Calculated properties

Within BLYP, Cr1 O4 Pb1 [P2₁/c] is found to have a mean atomic volume of 17 A^3/atom. Measurements on it find a volume of 14.62 Å³/atom (diffraction).
Within r2SCAN+D4, RbFeMo2O8 [P-3m1] is found to have a calculated direct band gap of 2.16 eV.
orthorhombic RhGe was studied in AM05, where its mean atomic volume equals 15 A^3/atom. In experiments on RhGe (Pnma), the volume is 15.01 Å³/atom (diffraction).
Within OFR2, MoI2 [Cmce] is found to have a lattice parameter a of 16.199 Å, a b-axis lattice constant of 12.618 Å and a lattice constant c of 12.613 Å. In experiments on MoI2 (Cmce), a = 15.803, b = 12.562, c = 12.562 Å (diffraction, on the paper's own axes).
Cu [Fm-3m] was studied in BEEF-vdW, where its G (polycrystalline average) equals 45.3 GPa, its effective isotropic Young modulus Y equals 121 GPa, its isotropic Poisson ratio ν equals 0.335, its elastic tensor component C11 equals 153 GPa, its elastic tensor component C12 equals 106 GPa and its elastic tensor component C13 equals 106 GPa. In experiments on it, the shear modulus is 48 GPa (polycrystal, 293 K), the Young's modulus is 123 GPa (approximate value), the Poisson's ratio is 0.35 (annealed), the C11 is 170 GPa (fcc, single crystal, 298 K) and the C12 is 120.9 GPa (fcc, 300 K, electromagnetic acoustic resonance).
BaPd(IO3)4 [P1] (on the r2SCAN structure) was studied in B3LYP, where its calculated bandgap energy equals 4.1 eV. In the lab, BaPd(IO3)4 (P1) shows a band gap of 1.97 eV (UV-vis diffuse reflectance).
Within AFQMC, α-Bi₂Te₃ (r2SCAN+rVV10 optimized structure) is found to have a crystal cohesive energy of 2.76 eV/atom. Experimentally, Bi2Te3 (R-3m) has a cohesive energy of 2.34 eV per atom (heats of formation).
Within DFT-r2SCAN, YAB (YAl₃(BO₃)₄) is found to have a heat of formation of -3.1 eV/atom.
Within vdW-DF3-opt2, Au3 Hf1 [Pmmn] is found to have a lattice parameter a of 4.813 Å, a b-axis lattice constant of 6.059 Å and a lattice constant c of 4.912 Å.
rhombohedral S was studied in LAK, where its sound velocity, longitudinal equals 3.24 km/s, its transverse elastic wave velocity equals 1.82 km/s and its Debye characteristic temperature equals 197 K. In the lab, S (Fddd) shows a Debye temperature of 165 K (for 0 to 10 K).
Cr3Si-type Nb₃Al was studied in MS2, where its Nb spin magnetic moment ms equals 0.00 μ_B.
Within revPBE, elpasolite Cs₂NaFeCl₆ (remark: without LO-TO splitting) is found to have a highest Γ-point phonon frequency of 251 cm⁻¹. Experiment gives it a highest zone-centre phonon of 299.7 cm⁻¹ (single crystal, 110 K, polarised Raman scattering).
Within HSE06, corrected for spin-orbit coupling, vacancy-ordered double perovskite Rb₂SnBr₆ is found to have a calculated direct band gap of 2.45 eV.
Within r2SCAN+rVV10, otavite (CdCO₃) [R3̄c] is found to have a heat of formation of -1.5 eV/atom. Measurements on it find a formation enthalpy of -750.6 kJ/mol.
Rh [Fm3̄m] was studied in vdW-DF2, where its mean atomic volume equals 15 A^3/atom. In experiments on it, the volume is 13.75 Å³/atom (diffraction).
Within PBE+D3, double perovskite Ba₂EuSbO₆ is found to have a heat of formation of -2.6 eV/atom.